DFT results

Within DFT (r2SCAN), the (110) facet of monoclinic La$_{3}$Ag$_{2}$Al$_{4}$ (space group #12) (8.5 Å thick film) is found to have a surface energy σ of 1.01 J m-2.

Within PET-OMAD-S (machine-learned potential), hexagonal ScPdP (space group #189) is found to have a ΔH$_{f}$ of -1.30 eV/atom.

Within DFT (r2SCAN), rhombohedral AgTlO$_{2}$ (space group #166) is found to have a computed band gap of 0.00 eV.

A sheet of monoclinic VSnS$_{4}$ (space group #12) (number of layers: 2) was studied in rVV10, where its computed band gap equals 0.00 eV.

Within DFT (PBEsol), a manganese dopant on a silicon site (Mn$_{\mathrm{Si}}$) in tetragonal SiS$_{2}$ (space group #122) (sublattice concentration 1/8) is found to have a net spin magnetization integrated over the cell of 3 μ_B and a highest spin magnetic moment among all atomic sites of 2.613 μ_B.

B substituting for Se (site 1 of 2) in GaSe (space group P-6m2) (1 in 16) was studied in BEEF-vdW (remark: doubtful: the moment doesn't fit the electron count, so bands are partly filled on this k-mesh), where its computed largest gap near E$_{F}$ equals 0.627 eV and its computed energy gap between occupied and unoccupied states equals 0.000 eV. As measured, undoped GaSe (P-6m2) has a band gap of 2.0 eV (300 K).

A neutral hafnium antisite on the titanium site (Hf$_{\mathrm{Ti}}$) in monoclinic HfTiMo$_{2}$N$_{2}$ (space group #6) (24 atoms per supercell) was studied in r²SCAN+SOC, where its DOS near E$_{F}$ (about ±0.4 eV) equals 0.421 states/eV per atom.

Within DFT-LDA, IrRh (space group Pmmn) is found to have a DOS near E$_{F}$ (about ±0.4 eV) of 1.113 states/eV per atom.

The (101) surface of Au2ZnAt4 (space group I-42m) (5.7 Å film) was studied in DFT (r2SCAN), where its IP equals 5.35 eV.

Within DFT (r2SCAN), a palladium dopant on a nickel site (Pd$_{\mathrm{Ni}}$) in tetragonal SrRuNiSi$_{2}$ (space group #119) (sublattice concentration 1/5) is found to have a DOS near E$_{F}$ (about ±0.4 eV) of 0.396 states/eV per atom.

The (10-10) facet of rhombohedral Ru$_{5}$Co (space group #155) (6.6 Å thick film) was studied in DFT (PBEsol) (remark: doubtful), where its WF equals 4.54 eV.

Sr2RhAuC (space group P4/mmm) was studied in DFT (PBEsol), where its DOS near E$_{F}$ (about ±0.4 eV) equals 0.386 states/eV per atom, its Voigt–Reuss–Hill shear modulus equals 34.24 GPa, its E$_{Hill}$ equals 88.37 GPa, its C11 equals 116.8 GPa, its C12 equals 24.39 GPa and its C13 equals 23.45 GPa.